{"compound": "HfFeAl", "space_group": "Amm2, orthorhombic", "method": "r²SCAN", "remark": "the magnetic order is undecided", "max. atomic moment [μ_B]": 2.42, "μ_0M_s [T]": 0.00, "absolute value of the spin polarization at EF [%]": 0.00, "energy by which FM order is favored over the best competing order [meV per magnetic atom]": -8}
{"compound": "W₂CuAl₅", "space_group": "P4/mmm, tetragonal", "system": "(112) surface plane, slab: large", "method": "RPBE", "fluorine adsorption energy calculated with the RPBE functional [eV]": -1.48}
{"compound": "Y₃InO₆", "space_group": "R-3, rhombohedral", "method": "r2SCAN+rVV10", "shear elastic modulus [GPa]": 61, "Young's modulus of elasticity [GPa]": 162}
{"compound": "V₄GaC₂", "space_group": "Cmcm, orthorhombic", "method": "r²SCAN", "mass per unit volume [g/cc]": 6.31, "energy relative to the most stable decomposition products [meV atom⁻¹]": 51, "atomisation energy per atom [eV atom⁻¹]": 5.78, "DOS at EF [per eV per atom]": 0.55}
{"compound": "Mg3Ag3Au2", "space_group": "Pmmm", "method": "r²SCAN", "mass per unit volume [g/cc]": 9.34, "atomisation energy per atom [eV atom⁻¹]": 2.90, "DOS at EF [per eV per atom]": 0.286}
{"compound": "langasite Ba₃Fe₃TaSi₂O₁₄", "method": "r2SCAN+U", "shear elastic modulus [GPa]": 40, "Young's modulus of elasticity [GPa]": 105}
{"compound": "IrZn₁₅", "space_group": "P-6m2, hexagonal", "system": "(10-10) surface plane", "method": "r²SCAN", "γ_surf [J/m²]": 0.82}
{"compound": "ottemannite (tin sesquisulfide)", "method": "r²SCAN", "theoretical smallest direct band-gap energy Eg,dir [eV]": 1.13, "theoretical energy gap including spin-orbit interaction [eV]": 1.03, "expt.": "band gap = 1.1 eV (single crystal, XPS and inverse photoemission)"}
{"compound": "Y12Ni6Cd", "space_group": "Im-3", "system": "(110) surface", "method": "RPBE", "remark": "on (110), O next to Y, H to Ni and Y", "final-state energy EFS for H₂O dissociation (adjacent fragments, RPBE) [eV]": -2.84}
{"compound": "BiAsSe₃", "space_group": "Pnma, orthorhombic", "method": "HSE06", "theoretical smallest direct band-gap energy Eg,dir [eV]": 0.95}
{"compound": "Sc₆Sn₂O", "space_group": "Fm-3m, cubic", "method": "r2SCAN+rVV10", "E_form [eV atom⁻¹]": -1.16}
{"compound": "RbGa3", "space_group": "I-4m2", "system": "(001) surface", "method": "r2SCAN+rVV10", "remark": "may be polar", "γ_surf [J/m²]": 0.81}
{"compound": "Ruddlesden–Popper Sr₄Ti₃O₁₀", "system": "strontium-site cesium", "method": "the study of a defect (r2SCAN, along one configuration coordinate)", "defect emission linewidth (FWHM) at T = 300 K [eV]": 0.72, "Huang-Rhys factor of the defect": 22.3}
{"compound": "Mg₃Nb₂O₈", "space_group": "C2/m, monoclinic", "method": "r²SCAN", "E_form [eV atom⁻¹]": -2.82}
{"compound": "bixbyite In2O3", "space_group": "Ia-3", "system": "interstitial Al", "method": "the study of a defect (r2SCAN, against HSE06's band edges)", "energy of formation of the defect with the Fermi energy at the gap centre, in the growth limit that favours it [eV]": -0.80, "interstitial formation energy at mid-gap (elemental reference) [eV]": -4.48}
{"compound": "Cs₂Pd₂Hg", "space_group": "R-3m, rhombohedral", "method": "r²SCAN", "mass per unit volume [g/cc]": 5.25, "energy relative to the most stable decomposition products [meV atom⁻¹]": -43, "atomisation energy per atom [eV atom⁻¹]": 2.22, "DOS at EF [per eV per atom]": 0.37}
{"compound": "BaCrTeO6", "space_group": "C2", "method": "r²SCAN", "magnetization M [μB/atom]": 0.00}
{"compound": "TiGa₂Al", "space_group": "P4/mmm, tetragonal", "method": "r²SCAN", "shear elastic modulus [GPa]": 52, "Young's modulus of elasticity [GPa]": 134}
{"compound": "CoAl₃₅As₃₆", "space_group": "P-3m1, trigonal", "method": "r²SCAN", "K0 [GPa]": 94}
{"compound": "Ag₂CdSiSe₃S", "space_group": "Cm, monoclinic", "system": "silicon-site cobalt", "method": "r2SCAN+rVV10, against HSE06's band edges", "donor ionization energy [eV]": 1.48, "defect acceptor level above the valence band edge [eV]": 0.55, "depth of the defect's deepest level from the nearer band edge [eV]": 0.55}
{"compound": "CuSe6Cl2", "space_group": "P-1", "system": "(111) surface", "method": "r²SCAN", "E_ads(S) from r2SCAN [eV]": 0.80}
{"compound": "manganese phosphorus trisulfide (MnPS₃)", "space_group": "C2/m, monoclinic", "method": "HSE06", "theoretical smallest direct band-gap energy Eg,dir [eV]": 3.00, "expt.": "optical gap = 2.94 eV (with localised transitions between d levels at lower energies, at 5 K)"}
{"compound": "ScMg2Ag", "space_group": "F-43m", "system": "(100) surface", "method": "r²SCAN", "electron work function [eV]": 3.33}
{"compound": "RaSr7Cu16Si8Se32", "space_group": "I222", "method": "r2SCANh", "cell volume per atom [A^3/atom]": 23.9}